- Ga5P2As2Sb [R3m]: SevenNet-0 (machine-learned potential) average volume per atom 23.5 A^3/atom
- NaS [P63/mmc], at 6 GPa: PET-OMat-S (machine-learned potential) average volume per atom 19.1 A^3/atom; vs expt.: NaS (R-3m) at ambient pressure: volume = 26.23 Å³/atom (diffraction)
- ReMnPt4Ga2 [R-3m]: PBEsol average volume per atom 14.7 A^3/atom
- intermetallic AuNi₂ [I4/mmm]: PBEsol average volume per atom 12.6 A^3/atom
- CsCl-type MgAu, under an applied pressure of 4 GPa: PBEsol average volume per atom 16.6 A^3/atom; vs expt.: MgAu (Pm-3m) at ambient pressure: volume = 17.31 Å³/atom (diffraction)
- PbSi₅ (lead silicide) [P3m1]: PET-OMat-S (machine-learned potential) average volume per atom 23.4 A^3/atom
- intermetallic Pr₄NiCd [F4̄3m]: PBE average volume per atom 28.9 A^3/atom
- rhombohedral GeSe: PBEsol average volume per atom 22.6 A^3/atom; vs expt.: GeSe (Pnma): volume = 22.57 Å³/atom (diffraction)
- Li₂TaNbS₆ (lithium tantalum niobium sulfide) [R3], under biaxial strain of +1% in the (0001) plane: PET-MAD-S 1.6 (machine-learned potential) average volume per atom 19.4 A^3/atom
- WMoO₆ (tungsten molybdenum oxide) [Cmm2], starting from Cmm2 polymorph 1: SCAN average volume per atom 14.0 A^3/atom
- InAlN₂ (indium aluminum nitride) [P3m1]: PBE average volume per atom 13.3 A^3/atom
- HgBa₂CuO₄ (mercury barium copper oxide) [P4/mmm]: PBEsol average volume per atom 17.8 A^3/atom
- Mg3ZnSi4As8 [P1]: MACE-MPA-0+D3(BJ) (machine-learned potential) average volume per atom 23.0 A^3/atom
- Ti₃VSi₄ (titanium vanadium silicide) [Pmmm], uniaxially strained by +2.4% along [100]: PET-OMat-S (machine-learned potential) average volume per atom 14.3 A^3/atom
- intermetallic Co₃Fe [Pm3̄m]: LDA average volume per atom 10.1 A^3/atom
- SnMoTe₄ (tin molybdenum telluride) [P2/m]: rev-vdW-DF2 average volume per atom 28.7 A^3/atom
- TaMoS₄ (tantalum molybdenum sulfide) [P6̄m2]: r²SCAN+D3(BJ)-ATM average volume per atom 18.9 A^3/atom
- KSrCO3F [P-6m2]: PBE average volume per atom 16.7 A^3/atom; vs expt.: volume = 16.07 Å³/atom (293 K, diffraction)
- Ni2ZnGe [Fm-3m]: PBE average volume per atom 12.3 A^3/atom
- TaBiV₂O₁₀ (tantalum bismuth vanadium oxide) [Pm], under an applied pressure of 6 GPa: PET-OMat-S (machine-learned potential) average volume per atom 13.6 A^3/atom
- W₃O₈ (tungsten oxide) [Cmmm]: CHGNet 0.3.0 (machine-learned potential) average volume per atom 12.2 A^3/atom
- B2 CoAl [Pm-3m], at 3 GPa: MEAM (force field) average volume per atom 11.5 A^3/atom
- Sn₃SiO₈ [P3m1]: PBE average volume per atom 25.8 A^3/atom
- intermetallic MnPd [P6₃/mmc]: PBE (remark: not the ground state) average volume per atom 15.3 A^3/atom; vs expt.: MnPd (P4/mmm): volume = 14.84 Å³/atom (diffraction)